DFT results

DFT (PBEsol) run on Nb3WNi4Si4 (Pm, no. 6) finished: average nearest-neighbor distance at the 4-coordinate Ni site = 2.295 Å
MACE-MPA-0 (machine-learned potential) run on NbSiC2 (P3m1, no. 156) finished: mean atomic volume = 12.3 Å³/atom
SevenNet-0 (machine-learned potential) run on CaCdCo4O8 (F-43m, no. 216), +1% biaxial strain in the (001) plane finished: mean atomic volume = 11.0 Å³/atom
PET-OMat-S (machine-learned potential) run on In2TlGaTe4 (I222, no. 23), -3.6% biaxial strain in the (100) plane finished: strain energy E_s = 10.02 meV/atom, ⟨σ_∥⟩ (tension positive) = -1.469 GPa
MACE-MPA-0 (machine-learned potential) run on Ba2RuMnBi4 (I-4m2, no. 119), +0.5% biaxial strain in the (001) plane finished: mean atomic volume = 31.9 Å³/atom
DFT (PBE) run on Sc2Zn2CP2 (P-6m2, no. 187) finished: mean atomic volume = 17.2 Å³/atom
DFT (r2SCAN) run on MgAg2Al (Fm-3m, no. 225) finished: C44 = 67.21 GPa, Hill-averaged Poisson ratio = 0.320
DFT (PBEsol) run on shandite Ni3Pb2S2 finished: density ρ = 9.060 g/cm³, nearest-neighbor distance averaged over all atoms = 2.337 Å, lattice constant a = 5.554 Å, cell parameter along the c axis = 13.47 Å, average nearest-neighbor distance at the 2-coordinate Ni site = 2.164 Å [experiment: density = 8.867 g/cm³ (shandite, β, 298 K, X-ray density), a = 5.576, c = 13.658 Å (shandite (β), 298 K)]
DFT (r2SCAN) run on Nb3WC2 (Cm, no. 8), +0.5% uniaxial strain along [001] finished: maximum first-shell C–neighbour separation r_max = 2.204 Å, average lateral strain = -0.121 %
GFN1-xTB (tight binding) run on Sn (Fm-3m), +1.2% uniaxial strain along [111] finished: strain energy E_s = 2.809 meV/atom, axial stress under uniaxial loading (tensile positive) = 3.684 GPa
DFT (r2SCAN) run on CuAl3 (C2/m, no. 12), +2.4% uniaxial strain along [100] finished: calculated E_g = 0.00 eV
HSE06@PBE run on Pb2LaNbO6 (Fm-3m) finished: calculated E_g = 2.85 eV
PBE+U run on Rb2CoF5 (C2/m, no. 12) finished: highest spin magnetic moment among all atomic sites = 3.230 μB
DFT (PBEsol) run on NbMoN2 (P-6m2, no. 187), at 15 GPa finished: density of states within about 0.2 eV of the Fermi energy = 0.352 states/eV per atom
rVV10 run on VFeP2S6 (C2, no. 5), +2% biaxial strain in the (001) plane, other dimensions held finished: highest spin magnetic moment among all atomic sites = 3.023 μB, strain energy E_s = 7.113 meV/atom, ⟨σ_∥⟩ (tension positive) = 2.813 GPa
DFT (PBE) run on Ru2IrCuAl4 (Pmmm), +0.75% biaxial strain in the (100) plane finished: maximum first-shell Cu–neighbour separation r_max = 3.027 Å, relative change in the (100) interplanar spacing = -0.608 %
GLLB-SC run on half-Heusler TiPtGe (F-43m), +1.6% biaxial strain in the (001) plane, other dimensions held (remark: doubtful) finished: m_e* = 0.61 m_e
DFT (PBEsol) run on YFe2 (P63/mmc, no. 194), +2.25% biaxial strain in the (0001) plane finished: magnetic moment per atom = 1.02 Bohr magnetons per atom [experiment: unstrained YFe2 (Fd-3m): saturation moment per atom = 0.9667 μB (4.2 K, saturation magnetization)]
PET-OMat-S+D3(BJ) (machine-learned potential) run on In2SeS (Pnma) finished: modulus of rigidity (Hill average) = 15.89 GPa, isotropic Young's modulus in the Voigt–Reuss–Hill (VRH) scheme = 40.24 GPa, highest zone-center phonon frequency of the computed cell = 280.1 cm-1, ΔE relative to the Pm configuration = 0.498 meV/atom, Hill-averaged Poisson ratio = 0.266
DFT (LDA) run on NiCu7 (C2/m, no. 12) finished: lowest zone-center optical phonon frequency (negative if imaginary) = 130.3 cm-1
DFT (PBE) run on NiSi2 (Fm-3m, no. 225), at 4 GPa finished: lattice constant a = 5.405 Å, density ρ = 4.833 g/cm³, nearest-neighbor distance averaged over all atoms = 2.340 Å, minimum first-shell coordination distance d_min of Ni = 2.340 Å, maximum first-shell Ni–neighbour separation r_max = 2.340 Å, relative volume change = -2.504 % [experiment: NiSi2 (cubic, Fm-3m) at ambient pressure: density = 4.83 g/cm³ (298 K); NiSi2 (fluorite, Fm-3m) at ambient pressure: a = 5.39 Å]
DFT (r2SCAN) run on ordered GaSe0.75S0.25 (R3m, no. 160) finished: calculated E_g = 1.38 eV
rev-vdW-DF2 run on Au2AgInSn4 (P2/m, no. 10) finished: mean atomic volume = 25.7 Å³/atom
DFT (PBE) run on Cd6SSe5 (P3m1, no. 156), +2.25% shear strain between [0001] and [11-20] finished: nearest-neighbor distance averaged over all atoms = 2.652 Å, minimum first-shell coordination distance d_min of Se = 2.672 Å, maximum first-shell Se–neighbour separation r_max = 2.693 Å